Computed values

Compound; Space group; Case; Theory; Remark; Result; expt.
HgI2; -; sheet; GGA-PBEsol; -; electron band mass 0.43 mₑ; -
Ti₇HfSi₇Ge; Pm, monoclinic; -; PET-OMat-S (machine-learned potential); -; cell volume per atom 15.4 Å3/atom; -
CuAgCl₂; P3m1, trigonal; -2.4% biaxial strain in the (0001) plane; GGA-PBE; -; calculated minimum direct band gap 0.320 eV; -
SnGeSeTe; Pmn2₁, orthorhombic; +1% uniaxial strain along [001]; optB88-vdW; -; "strain energy 0.156 meV per atom; uniaxial normal stress (compression negative) 0.154 GPa"; -
rock salt PbTe; Fm3̄m, cubic; -; PBE0@PBE; -; calculated minimum direct band gap 1.587 eV; smallest direct gap = 0.32 eV (rocksalt, 300 K, direct)
Cd₆CrLa₆Mg₁₆; Fm3̄m, cubic; -; GGA-PBE; -; largest single-site spin moment (m_max) 3.660 Bohr magnetons; -
LaGa3; Pm-3m; -; AM05; -; average electron speed at the Fermi level 5.846 10⁵ m/s; -
Co2RhNiP2; P-62m; at 10 GPa; vdW-DF-cx; -; calculated E_g 0.00 eV; -
HfTe₂I₂; -; isolated sheet; BLYP; -; calculated minimum direct band gap 1.202 eV; -
NaZnHI2; Pmmm; -; SevenNet-0 (machine-learned potential); -; cell volume per atom 24.7 Å3/atom; -
Sn₂GeC₅; P3m1, trigonal; -; GGA-PBEsol; -; cell volume per atom 12.6 Å3/atom; -
BiHgAg₂; F4̄3m, cubic; -; PBE+D3(BJ); -; cell volume per atom 22.1 Å3/atom; -
Zn₈S₅Se₃; P3m1, trigonal; -; GGA-PBE; -; electron band mass 0.14 mₑ; -
CuAgS; Cmcm, orthorhombic; -; GGA-PBE; -; cell volume per atom 19.2 Å3/atom; volume = 18.00 Å³/atom (diffraction)
CuMgO₂; P3m1, trigonal; -; GGA-PBEsol; doubtful; "density of electronic states g(E) within roughly 0.2 eV on either side of the Fermi level 0.601 states/eV per atom; spin polarisation in the vicinity of the Fermi level -29.75 %; largest single-site spin moment (m_max) 0.416 Bohr magnetons"; -
MgGeO₃; R3̄, rhombohedral; on the lattice of MgSiO3; GGA-PBE; -; electron band mass 0.36 mₑ; -
NiCoGeSi; Pmm2, orthorhombic; +2.4% biaxial strain in the (010) plane; AM05; -; cell volume per atom 11.9 Å3/atom; -
Ge₂Ga₂Te₅; P3̄m1, trigonal; -; GGA-PBEsol; -; ΔH_f -0.14 eV atom⁻¹; -
BaAu4Bi2; R-3m; +2% biaxial strain in the (0001) plane; GGA-PBE; -; "density of electronic states g(E) within roughly 0.2 eV on either side of the Fermi level 0.353 states/eV per atom; strain energy 4.366 meV per atom; avg. in-plane stress (+ = tension) 1.209 GPa"; -
CdMgGe₂O₄; R3m, rhombohedral; -; GGA-PBEsol; -; calculated E_g 0.35 eV; -
Hf4ZrSe10; P-3m1; -1.6% biaxial strain in the (0001) plane; HSE06@PBE; -; calculated E_g 0.94 eV; -
ZrNb3; Cmmm; -1.2% biaxial strain in the (001) plane; ADP (force field); doubtful: it relaxed to a cell whose proportions differ from the given one's by over 8%; cell volume per atom 18.7 Å3/atom; -
GaS; -; isolated sheet, on the lattice of GaSe; DFT-LDA; -; calculated minimum direct band gap 1.454 eV; -
D03 Cu3Al; Fm-3m; -; MACE-MPA-0 (machine-learned potential); -; bulk modulus B_0 133 GPa; -